tetragonal Ga1 Pt4 Si1 (space group P4/mmm, #123) by MACE-MPA-0 (machine-learned potential) => lowest optical phonon at the zone centre (negative if imaginary) 81.29 cm⁻¹
tetragonal Hf1 N2 O1 Ti1 (space group I4mm, #107) by GGA-PBEsol => formation energy -2.17 eV/atom
rhombohedral As1 Bi2 In5 P2 (space group R3m, #160) by r²SCAN+SOC => volume 31.1 Å³/atom
rhombohedral Bi1 Br6 Cs1 Na2 (space group R3, #146), +2.4% equibiaxial strain in (0001), other strain components zero by MN15-L => calculated band gap 3.91 eV
BaFe2Si2N (space group I4/mmm) by r²SCAN => volume 15.9 Å³/atom
orthorhombic Se2 Te1 (space group Cmmm, #65) by r²SCAN (remark: doubtful: it includes the strain energy of another functional's geometry) => energy relative to the C2 structure 94.28 meV/atom
GeSiC2 (space group R3m) by PBEsol on HSE06 bands with spin–orbit coupling (remark: doubtful) => electron mobility at 300 K (mean over directions) 880.1 cm²/(V s), electron mobility at 300 K (in the basal plane) 778.9 cm²/(V s), electron mobility at 300 K (along c) 1083 cm²/(V s), hole mobility at 300 K (mean over directions) 325.2 cm²/(V s), hole mobility at 300 K (in the basal plane) 462.0 cm²/(V s), hole mobility at 300 K (along c) 51.76 cm²/(V s)
NiO2F2 (space group P-1), on the lattice of PdO2F2 by HSE06 => calculated smallest direct gap 2.319 eV, largest spin moment on one atom 1.596 μB
hexagonal Se1 Ti2 (space group P63/mmc, #194), biaxially strained by -2.4% in the (0001) plane by OFR2 => volume 16.6 Å³/atom [experiment: unstrained Se1 Ti2 (Pnnm): volume 16.46 Å³/atom (diffraction)]
L12 PtPd3 (space group Pm-3m, #221), biaxially strained by -1% in the (001) plane by GGA-PBEsol (remark: doubtful) => mean Fermi velocity 2.617 10⁵ m/s
tetragonal Mo2 N1 Zr1 (space group P4/nmm, #129), in the ZrNb2N lattice by HSE06 => density of states within about 0.2 eV of the Fermi level 0.334 states/eV per atom
stannite Cu2CdSiTe4, biaxially strained by +3% in the (110) plane by HSE06 => calculated smallest direct gap 1.022 eV, energy relative to the unstrained cell 14.46 meV/atom, mean in-plane stress, positive in tension 2.644 GPa